DFT results

Calculations on Nb₄Au intermetallic (space group Fmmm) with PET-OMAD-S (machine-learned potential) (remark: without LO-TO splitting) yield a maximum zone-center phonon frequency (no LO-TO splitting) of 200 cm-1. With PET-MAD-S 1.6 (machine-learned potential), we obtain for BePb₃S₃Se (space group Pmmm) (remark: without LO-TO splitting) a maximum zone-center phonon frequency (no LO-TO splitting) of 293 cm-1. With MACE-MPA-0 (machine-learned potential), we obtain for TiIr₄Cu intermetallic (space group F4̄3m) (remark: without LO-TO splitting) a maximum zone-center phonon frequency (no LO-TO splitting) of 269 cm-1. Calculations on NbCo₃Al₂ intermetallic (space group P4/mmm) with DFT-PBEsol (remark: without LO-TO splitting) yield a maximum zone-center phonon frequency (no LO-TO splitting) of 385 cm-1. With PET-OMat-S (machine-learned potential), we obtain for Sr₂Au₆Sn intermetallic (space group C2/m) (remark: without LO-TO splitting) a maximum zone-center phonon frequency (no LO-TO splitting) of 155 cm-1. With MACE-MPA-0 (machine-learned potential), we obtain for palladium oxide (Pd₃O₈) (space group R3̄) (remark: without LO-TO splitting) a maximum zone-center phonon frequency (no LO-TO splitting) of 780 cm-1. Calculations on Nb₃Fe intermetallic (space group P4/mmm) with MACE-MPA-0 (machine-learned potential) (remark: without LO-TO splitting) yield a maximum zone-center phonon frequency (no LO-TO splitting) of 250 cm-1. Calculations on cesium rhodium sulfide (CsRhS₂) (space group R3̄m) with PET-OMat-S (machine-learned potential) (remark: without LO-TO splitting) yield a maximum zone-center phonon frequency (no LO-TO splitting) of 299 cm-1. Calculations on La4Pb3 (space group R-3) with DFT (r2SCAN) (remark: doubtful; without LO-TO splitting) yield a maximum zone-center phonon frequency (no LO-TO splitting) of 124 cm-1. Calculations on La2NiPdZn (space group Imm2) with hybrid DFT (HSE06) (remark: without LO-TO splitting) yield a maximum zone-center phonon frequency (no LO-TO splitting) of 158 cm-1. Calculations on Hf5C4As (space group Immm) with DFT-PBEsol (remark: without LO-TO splitting) yield a maximum zone-center phonon frequency (no LO-TO splitting) of 629 cm-1. Calculations on HfPdPtAl intermetallic (space group F4̄3m) with HISS (remark: without LO-TO splitting) yield a maximum zone-center phonon frequency (no LO-TO splitting) of 237 cm-1. Calculations on HgCd₅S₂Te₄ (space group P3m1) with DFT-PBEsol (remark: without LO-TO splitting) yield a maximum zone-center phonon frequency (no LO-TO splitting) of 269 cm-1. With SevenNet-l3i5 (machine-learned potential), we obtain for Mn₅Fe₂Ni₇ intermetallic (space group P4/mmm) (remark: without LO-TO splitting) a maximum zone-center phonon frequency (no LO-TO splitting) of 248 cm-1. Calculations on rubidium potassium mercury phosphide (Rb₂K₂HgP₂) (space group R3̄m) with DFT (r2SCAN) (remark: without LO-TO splitting) yield a maximum zone-center phonon frequency (no LO-TO splitting) of 327 cm-1. Measurements on InAs (P63mc) find a highest zone-centre phonon of 217.2 cm⁻¹ (nanostructure, 78 K, Raman scattering). With DFT (r2SCAN), we obtain for 2H-indium(III) arsenide (remark: without LO-TO splitting) a maximum zone-center phonon frequency (no LO-TO splitting) of 212 cm-1.